{"compound": "AlWO4", "space_group": "I41md, #109", "method": "r2SCAN", "cell volume per atom [Å3/atom]": 10, "experiment": "AlWO4 (C2/m): volume 9.78 Å³/atom (diffraction)"}